Calculated properties

rVV10 gives a sheet of ZrOTe (P4/nmm, no. 129) (2 layers) a directional harmonic mean hole mass ⟨1/mh*⟩⁻¹ of 0.338 m_0.

HSE06 hybrid DFT gives the point defect As_{O} (2-fold site) in palmierite-type strontium orthovanadate (1 in 16) (remark: doubtful: the cell's symmetry or starting geometry may have kept it from a lower structure) a theoretical largest Eg near the Fermi energy of 1.843 eV. Experimentally, undoped Sr3V2O8 (rhombohedral, R-3m) has an optical gap of 3.85 eV (fundamental absorption boundary, optical absorption).

DFT (PBEsol) gives the Ga5InN6(100) surface (C2, no. 5) (14.6 Å film) an electron affinity of 4.66 eV.

r2SCAN meta-GGA predicts that a neutral W vacancy (4-fold site) in YAgW2O8 (C2/m) (24-atom cell) has a total magnetic moment per cell of 2 Bohr magnetons and a maximum spin magnetic moment on a single atom of 1.168 Bohr magnetons.

PET-OMAD-S (machine-learned potential) gives Sn2AgMgSr (I-4m2, no. 119) a bulk modulus B0 of 47 GPa.

optB86b-vdW gives the point defect Pb_{Sc} in ReO3-type scandium fluoride (1 in 8) a total magnetic moment per cell of 0.925 Bohr magnetons and a maximum spin magnetic moment on a single atom of 0.323 Bohr magnetons.

DFT (PBEsol) gives CuSbS2 (C2/c) a density of states N(E) averaged over approximately EF ± 0.2 eV of 0.221 states/eV per atom.

HSE06+D3(BJ) predicts that Sn3Zr2S10 (P-3m1, no. 164) has a theoretical largest Eg near the Fermi energy of 1.790 eV and a theoretical energy gap between occupied and unoccupied states of 1.790 eV.

HSE12 gives Bi substituting for Si in La4SiAs2Se (P2/m) (1 in 4) (remark: doubtful: the average over energy may be far from the value at the Fermi level itself, and can even change the other way) a density of states N(E) averaged over approximately EF ± 0.4 eV of 0.138 states/eV per atom.

HISS+SOC predicts that the CuFrO(100) surface (Cmcm, no. 63) (12.2 Å film) has a theoretical bandgap energy of 2.04 eV.

DFT (PBEsol) gives the Zn8Ag2Ir(001) surface (Immm, no. 71) (11.3 Å film) (remark: doubtful) a density of states N(E) averaged over approximately EF ± 0.2 eV of 0.333 states/eV per atom.

r2SCAN meta-GGA predicts that a neutral Sr vacancy (next to 5 Pd and 3 Si) in Sr3Pd3Si (P-1) (28-atom cell) has a mean outward relaxation of the nearest neighbours around the defect of 0.001 angstrom and a maximum atomic displacement in the host lattice of 1.738 angstrom.

vdW-DF-cx gives the point defect Ni_{Pt} (7-fold site) in Sn5Pt5Nb4 (P1, no. 1) (1 in 10) a theoretical largest Eg near the Fermi energy of 0.770 eV and a theoretical energy gap between occupied and unoccupied states of 0.770 eV.

r2SCAN+SOC predicts that the monoclinic indium niobate(010) surface (17.4 Å film) has a surface energy per unit area of 0.90 J/m^2.

r2SCAN meta-GGA gives the neutral point defect V_{Ga} in AlGa2LaMg (I-4m2, no. 119) (25-atom cell) a density of states N(E) averaged over approximately EF ± 0.4 eV of 0.341 states/eV per atom.

AM05 gives ordered Hf3Zr0.5Ti0.5N (Fm-3m, no. 225) a density of states N(E) averaged over approximately EF ± 0.4 eV of 0.877 states/eV per atom and a ΔE_mix vs. Pm-3m Hf3ZrN and Pm-3m Hf3TiN of 8.075 meV atom⁻¹.

PBEsol+D3 predicts that SnAu4 (I4/m, no. 87) has a density of states N(E) averaged over approximately EF ± 0.4 eV of 0.303 states/eV per atom.

HSE06 hybrid DFT gives Li2CsH3O3 (P21/m, no. 11) a lattice parameter along the a axis of 6.527 angstrom, a b-axis length of 5.274 angstrom, a lattice constant c of 6.433 angstrom and an angle between the a and c axes of the conventional cell of 107.6 °. As measured, it has a = 6.519, b = 5.271, c = 6.401 Å (on the paper's own axes).

PET-MAD-S 1.6+D3(BJ) (machine-learned potential) predicts that the WZnCd2O6(010) surface (P21/c, no. 14) (8.2 Å film) has a surface energy per unit area of 1.28 J/m^2.

r2SCAN meta-GGA predicts that the (10-10) surface of Y3ZnGa2 (P-3m1) (4.3 Å film) has a surface energy per unit area of 1.19 J/m^2.

r2SCAN meta-GGA gives the PdCeSb(11-20) surface (P63/mmc, no. 194) (9.1 Å film) a magnetic moment of 0.33 μB/atom.

DFT (PBEsol) gives CuAu (P-3m1, no. 164) (remark: doubtful) a density of states N(E) averaged over approximately EF ± 0.4 eV of 0.318 states/eV per atom.

rVV10 gives Rh3Ru3Ta2 (Pm, no. 6) a density of states N(E) averaged over approximately EF ± 0.4 eV of 0.981 states/eV per atom and a ΔE_mix vs. P63/mmc TaRh3 and P63/mmc TaRu3 of -2.235 meV atom⁻¹.

r2SCAN+SOC gives ZrMo3C2N2 (C2/m) (remark: doubtful: it includes the strain energy of another functional's geometry) an E_form of -0.48 eV/atom.